Q: What does DFT (r2SCAN) give for ordered Hf0.5Zr0.5B2 (P6/mmm, hexagonal)?
A: The cell volume per atom is 10.1 Å³/atom.

Task: estimate the DFT (r2SCAN) result for Ag2AsS3 (Cm, monoclinic).
Answer: cell volume per atom 22.4 Å³/atom

Task: estimate the r2SCAN+rVV10 result for CaSnTe2 (R-3m, rhombohedral).
Answer: cell volume per atom 32.3 Å³/atom

Q: What does r2SCAN+rVV10 give for sodium sulfite (Na2SO3) (P-3, trigonal)?
A: The cell volume per atom is 12.6 Å³/atom.
Measurements on Na2SO3 (P-3) find a volume of 13.10 Å³/atom (diffraction).

Q: What does optB86b-vdW give for ScHf2B2N2 (P63/mmc, hexagonal)?
A: The cell volume per atom is 10.8 Å³/atom.

Q: What does DFT (r2SCAN) give for Cu3Co3S8 (R-3m)?
A: The cell volume per atom is 15.3 Å³/atom.

Q: What does DFT (r2SCAN) give for Y6Al2O (Fm-3m, cubic)?
A: The cell volume per atom is 24.3 Å³/atom.

Q: What does DFT (r2SCAN) give for K2Na6PdGa (P4/nmm, tetragonal)?
A: The cell volume per atom is 39.0 Å³/atom.

Q: What does DFT (r2SCAN) give for CaSn2(OH)6 (R-3, rhombohedral)?
A: The cell volume per atom is 13.4 Å³/atom.

Task: estimate the DFT (r2SCAN) result for Ni2V2TeSeBr4 (P3m1).
Answer: cell volume per atom 24.7 Å³/atom

Q: What does r2SCAN+U give for Rh2O3(II)-type ferric oxide?
A: The cell volume per atom is 9.9 Å³/atom.
Experiment gives Fe2O3 (R-3c) a volume of 10.09 Å³/atom (diffraction).

Task: estimate the DFT (r2SCAN) result for CdTe2 (Pnnm, orthorhombic).
Answer: cell volume per atom 32.4 Å³/atom

Q: What does hybrid DFT (HSE06) give for Li2CdZn2Ge3P4S4 (P-4, tetragonal)?
A: The cell volume per atom is 20.7 Å³/atom.

Task: estimate the DFT (r2SCAN) result for CdO2 (Pnnm).
Answer: cell volume per atom 12.7 Å³/atom

Q: What does DFT (LDA) give for tantalum trifluoride (TaF3) (Pm-3m, cubic)?
A: The cell volume per atom is 16.5 Å³/atom.

Task: estimate the DFT (r2SCAN) result for Cd2TaNbO6 (Ima2, orthorhombic).
Answer: cell volume per atom 15.0 Å³/atom

Q: What does DFT (r2SCAN) give for Ge4MoReN8 (Pmma, orthorhombic)?
A: The cell volume per atom is 11.5 Å³/atom.

Q: What does DFT (r2SCAN) give for SrAg6Al4Ge2O12 (C2/m, monoclinic)?
A: The cell volume per atom is 12.4 Å³/atom.

Q: What does r2SCANh give for tristrontium tungstate (Sr3WO6) (P21/c, monoclinic)?
A: The cell volume per atom is 14.7 Å³/atom.

Q: What does DFT (r2SCAN) give for thallium(I) phosphate (Tl3PO4) (P63, hexagonal)?
A: The cell volume per atom is 20.0 Å³/atom.

Task: estimate the DFT (r2SCAN) result for Zr4C2SF2 (R3m, rhombohedral).
Answer: cell volume per atom 14.4 Å³/atom

Task: estimate the DFT (r2SCAN) result for K8Ba4Y4Se11SI3Br (P21/m).
Answer: cell volume per atom 33.1 Å³/atom

Task: estimate the DFT (r2SCAN) result for MoN (Cmc21).
Answer: cell volume per atom 10.1 Å³/atom
Experimentally, MoN (P63mc) has a volume of 10.01 Å³/atom (diffraction).

Q: What does DFT (r2SCAN) give for ScTaRu2 (Fm-3m)?
A: The cell volume per atom is 15.8 Å³/atom.